{"formula": "ZrAgGa intermetallic", "sg": "No. 107", "xc": "DFT (PBEsol)", "θ_D from the mean sound velocity [K]": 313.2}
{"formula": "BaBeSi", "sg": "Pnma", "xc": "r2SCAN meta-GGA", "θ_D from the mean sound velocity [K]": 251.7}
{"formula": "tantalum palladium ruthenium silicide Ta2Pd5RuSi4", "sg": "No. 139", "xc": "PET-MAD-S 1.6 (machine-learned potential)", "θ_D from the mean sound velocity [K]": 234.0}
{"formula": "HgGa4P4Se", "sg": "No. 160", "xc": "DFT (PBEsol)", "θ_D from the mean sound velocity [K]": 330.1}
{"formula": "In2Ga4AsP3Sb2", "sg": "No. 5", "xc": "DFT (PBEsol)", "θ_D from the mean sound velocity [K]": 287.6}
{"formula": "cesium magnesium copper selenide CsMgCuSe2", "sg": "No. 67", "xc": "DFT (PBEsol)", "θ_D from the mean sound velocity [K]": 173.4}
{"formula": "RbScPH", "sg": "No. 186", "xc": "DFT (PBEsol)", "θ_D from the mean sound velocity [K]": 245.4}
{"formula": "In2ScTi5Ag4 intermetallic", "sg": "No. 139", "xc": "SevenNet-0 (machine-learned potential)", "θ_D from the mean sound velocity [K]": 201.3}
{"formula": "scandium copper selenide ScCuSe2", "sg": "No. 113", "xc": "HSE06 hybrid DFT", "θ_D from the mean sound velocity [K]": 315.3}
{"formula": "lithium barium zirconium oxide Li2BaZrO4", "sg": "No. 121", "xc": "DFT (PBEsol)", "θ_D from the mean sound velocity [K]": 344.3}
{"formula": "Rh5Co", "sg": "P4/mmm", "xc": "DFT (PBEsol)", "θ_D from the mean sound velocity [K]": 511.2}
{"formula": "ordered In0.5Al0.5S", "sg": "No. 5", "xc": "DFT (PBEsol)", "θ_D from the mean sound velocity [K]": 171.8}
{"formula": "GaIn3Sb3As", "sg": "Pmm2", "xc": "DFT (PBEsol)", "θ_D from the mean sound velocity [K]": 210.7}
{"formula": "TiMoPt2Al4", "sg": "Pmmm", "xc": "DFT (PBEsol)", "θ_D from the mean sound velocity [K]": 343.1}
{"formula": "MgTiGa2 intermetallic", "sg": "No. 123", "xc": "DFT (PBEsol)", "θ_D from the mean sound velocity [K]": 453.4}
{"formula": "HfPdSi", "sg": "P-62m", "xc": "PET-OMAD-S (machine-learned potential)", "θ_D from the mean sound velocity [K]": 349.6}
{"formula": "Ca4MgSe5", "sg": "R-3m", "xc": "DFT (PBEsol)", "θ_D from the mean sound velocity [K]": 336.9}
{"formula": "yttrium scandium indium nitride YSc2InN4", "sg": "No. 47", "xc": "DFT (PBEsol)", "θ_D from the mean sound velocity [K]": 639.8}
{"formula": "Rb2PbF2Cl2", "sg": "I4/mmm", "xc": "DFT (PBEsol)", "θ_D from the mean sound velocity [K]": 182.1}
{"formula": "ordered Ba0.5Sr0.5F", "sg": "No. 166", "xc": "BLYP", "θ_D from the mean sound velocity [K]": 215.6}
{"formula": "KAlSbH", "sg": "No. 160", "xc": "DFT (PBEsol)", "θ_D from the mean sound velocity [K]": 256.6}
{"formula": "Na2BiSbSe4", "sg": "No. 10", "xc": "DFT (PBEsol)", "θ_D from the mean sound velocity [K]": 225.3}
{"formula": "Ta5Ru", "sg": "Cmmm", "xc": "DFT (PBEsol)", "θ_D from the mean sound velocity [K]": 279.6}
{"formula": "silver indium sulfide AgIn5S8", "sg": "No. 111", "xc": "DFT (PBEsol)", "θ_D from the mean sound velocity [K]": 209.8}
{"formula": "InGa2Sb2As", "sg": "Imm2", "xc": "PET-OMAD-S (machine-learned potential)", "θ_D from the mean sound velocity [K]": 232.4}
{"formula": "BaMgCu2 intermetallic", "sg": "No. 160", "xc": "DFT (PBEsol)", "θ_D from the mean sound velocity [K]": 202.2}
{"formula": "CuSn4", "sg": "Ccce", "xc": "PET-MAD-S 1.6 (machine-learned potential)", "remark": "doubtful", "θ_D from the mean sound velocity [K]": 181.6}
{"formula": "TaCu2 intermetallic", "sg": "No. 139", "xc": "PET-OMat-S (machine-learned potential)", "θ_D from the mean sound velocity [K]": 293.0}
{"formula": "TiSi2-type RuAl2", "xc": "r2SCAN meta-GGA", "θ_D from the mean sound velocity [K]": 593.7, "experiment": "Debye temperature 520 K (orthorhombic TiSi2 type, ceramic, from elastic constants, ultrasonic pulse echo)"}
{"formula": "CaLuZn", "sg": "I4mm", "xc": "DFT (PBEsol)", "θ_D from the mean sound velocity [K]": 234.5}
{"formula": "LuCaPO", "sg": "R-3m", "xc": "DFT (PBEsol)", "θ_D from the mean sound velocity [K]": 263.3}
{"formula": "IrCu", "sg": "P4/nmm", "xc": "r2SCAN meta-GGA", "θ_D from the mean sound velocity [K]": 368.8}